Computed values

r2SCAN+rVV10 gives GeH₆K₂Sn (Pm) a volume per atom of 17.2 Å3/atom.

r²SCAN gives YOI (P4/nmm) a volume per atom of 24.6 Å3/atom.

r²SCAN predicts that LiMoO₆Ta (R3) has a volume per atom of 11.6 Å3/atom.

r²SCAN predicts that CaSnSe2 (R-3m) has a volume per atom of 27.2 Å3/atom.

r2SCAN+D4 gives gamma-CuI a volume per atom of 26.9 Å3/atom. In experiments on it, the volume is 27.74 Å³/atom (diffraction).

r2SCANh gives H₆Li₂Pt (Fm3̄m) a volume per atom of 8.3 Å3/atom.

r²SCAN predicts that CaN₃Nd₃O (P4/mmm) has a volume per atom of 16.5 Å3/atom.

r²SCAN gives ZnGa2GeO6 (Pna21) a volume per atom of 10.2 Å3/atom.

rev-vdW-DF2 predicts that ordered GeI₀.₅Cl₃.₅ (R3m) has a volume per atom of 36.5 Å3/atom.

r2SCAN+rVV10 predicts that MgO₂ (Pnnm) has a volume per atom of 9.5 Å3/atom.

r2SCAN+rVV10 predicts that Be₂F₇K₃ (P2₁2₁2) (spin polarization neglected) has a volume per atom of 14.7 Å3/atom.

r2SCAN+D4 gives Ac₂GeTe₇ (Cmm2) a volume per atom of 33.5 Å3/atom.